| Crystal | Space group | System | Functional | Remark | Result | lab value |
|---|---|---|---|---|---|---|
| rock-salt VN | Fm-3m | - | WC | - | density of states within about 0.2 eV of the Fermi energy 0.875 states/eV per atom; G_H 170.7 GPa; E_VRH 438.6 GPa; second-order elastic constant C11 671.2 GPa; second-order elastic constant C12 172.8 GPa; second-order elastic constant C44 132.0 GPa | shear modulus 142 GPa (NaCl type), Young's modulus 357 GPa (NaCl type); VN (Fm-3m): C11 533 GPa (film, line-focus acoustic microscopy), C44 133 GPa (film, line-focus acoustic microscopy); VN (cubic, Fm-3m): C12 142 GPa (epitaxial single-crystal film on MgO(001), 2.6 um thick, SAW velocity directional variation) |
| monoclinic GePb3C6 | Cm | - | PBE | - | density of states within about 0.2 eV of the Fermi energy 0.283 states/eV per atom | - |
| hexagonal CdZnS2 | P63mc | -2% biaxial strain in the (10-10) plane | PBEsol | doubtful | static relative permittivity 9.3 | - |
| cubic RbAlO2 | Fd-3m | +3% biaxial strain in the (110) plane, other dimensions held | PBE | - | calculated electronic band gap 3.01 eV | - |
| hexagonal LaRu3Si2 | P6/mmm | -2.4% biaxial strain in the (0001) plane | PBE | - | mean atomic volume 16.6 A^3/atom | unstrained LaRu3Si2 (P63/m): volume 16.55 Å³/atom (diffraction) |
| trigonal In3AlGa2P3As3 | P31c | - | GFN1-xTB (tight binding) | - | mean atomic volume 24.1 A^3/atom | - |
| W2Ni3Si | P63/mmc | -1% uniaxial strain along [0001] | PBE | - | mean atomic volume 12.2 A^3/atom | - |
| monoclinic HfZrTi2O8 | Pm | +1.6% biaxial strain in the (001) plane | PBE+U | - | direction-averaged hole mass m_h (harmonic mean) 2.574 m0 | - |